Simulation summary

Experiment gives unstrained LiCl (NaCl structure, Fm-3m) a band gap of 9.4 eV. We ran PBE on rock-salt LiCl in Fm-3m (+2% biaxial strain in the (001) plane) and found that its theoretical smallest direct gap is 6.031 eV.

When Sc2InGaO6 in P-3m1 is calculated with WC, the theoretical smallest direct gap is 1.914 eV.

When InAl3O6 in R3 (+1.5% biaxial strain in the (10-10) plane) is calculated with HSE06@PBE, the theoretical smallest direct gap is 5.329 eV.

We ran GW (G0W0@PBE) on ScPtSb in F-43m (at the lattice parameters of ScNiSb) and found that its theoretical smallest direct gap is 1.902 eV.

Experiment gives unstrained GaAs (F-43m) a band gap of 1.42 eV (300 K, bulk). We ran TASK on zincblende gallium(III) arsenide (-1% isotropic strain within the (110) plane) and found that its theoretical smallest direct gap is 1.698 eV.

When Li3OCl in Pm-3m (+2.25% biaxial strain in the (111) plane) is calculated with GW (G0W0@PBE), the theoretical smallest direct gap is 7.082 eV.

Experiment gives Si (Fd-3m) a smallest direct gap of 3.35 eV (298 K, unstrained, E0' transition at zone centre). When elemental silicon in C2/m (uniaxially strained by +3.6% along [100], zero transverse strain) is calculated with PBE, the theoretical smallest direct gap is 0.643 eV.

We ran PBEsol on zincblende titanium monocarbide in F-43m and found that its theoretical smallest direct gap is 0.353 eV.

We ran GW (G0W0@LDA) on Mg2STe in P3m1 and found that its theoretical smallest direct gap is 2.602 eV.

When a sheet of GeSSe (on the lattice of SnSSe) is calculated with HSEsol, the theoretical smallest direct gap is 1.456 eV.

When HfSnSe4 in P-3m1 (P = 1.5 GPa) is calculated with GW (G0W0@PBE), the theoretical smallest direct gap is 1.446 eV.

When MgZnO2 (alloy, P63mc) is measured, the band gap is 4.5 eV (film). When MgZnO2 in Pmma is calculated with HSE06@PBE, the theoretical smallest direct gap is 4.028 eV.